First-principles data

Task: estimate the DFT-HSE06 result for calcium peroxide (C2/c).
Answer: theoretical direct gap E<sub>g</sub>^dir 5.89 eV

In experiments on MgSc2Se4 (Fd-3m), the band gap is 2.3 eV (powder, optical absorption).
Q: What does DFT-HSE06 give for magnesium scandium selenide (Imma)?
A: The theoretical direct gap E<sub>g</sub>^dir is 1.56 eV.

Q: What does DFT-HSE06 give for CsLiCa<sub>2</sub>Re<sub>2</sub>O<sub>10</sub> (P2<sub>1</sub>)?
A: The theoretical direct gap E<sub>g</sub>^dir is 3.51 eV.

Task: estimate the DFT-HSE06 result for RbBiSe<sub>2</sub> (P6<sub>3</sub>/mmc).
Answer: theoretical direct gap E<sub>g</sub>^dir 2.06 eV and theoretical band gap in the presence of spin-orbit coupling 1.15 eV

Q: What does DFT-r2SCAN give for Ga<sub>2</sub>GeO<sub>5</sub> (P6/m)?
A: The theoretical direct gap E<sub>g</sub>^dir is 2.20 eV.

Q: What does r2SCAN+rVV10 give for LiMg<sub>4</sub>GaO<sub>6</sub> (Cmmm)?
A: The theoretical direct gap E<sub>g</sub>^dir is 3.58 eV.

Q: What does DFT-HSE06 give for RuMo<sub>2</sub>Te<sub>4</sub> (P-1)?
A: The theoretical direct gap E<sub>g</sub>^dir is 0.44 eV and the theoretical band gap in the presence of spin-orbit coupling is 0.20 eV.

Q: What does DFT-HSE06 give for GdUO<sub>4</sub> (I4<sub>1</sub>/amd)?
A: The theoretical direct gap E<sub>g</sub>^dir is 2.71 eV.

Task: estimate the DFT-r2SCAN result for CsKLi2Mn4As4 (P4mm).
Answer: theoretical direct gap E<sub>g</sub>^dir 1.08 eV

Q: What does DFT-HSE06 give for Cs<sub>2</sub>Mg<sub>5</sub>B<sub>4</sub>N<sub>8</sub> (C2/c)?
A: The theoretical direct gap E<sub>g</sub>^dir is 3.91 eV.

Q: What does DFT-r2SCAN give for Ti5Ru8Ge3 (Pm-3m)?
A: The theoretical direct gap E<sub>g</sub>^dir is 0.29 eV.

Task: estimate the DFT-HSE06 result for Mg4S5Cl6 (P-1).
Answer: theoretical direct gap E<sub>g</sub>^dir 3.81 eV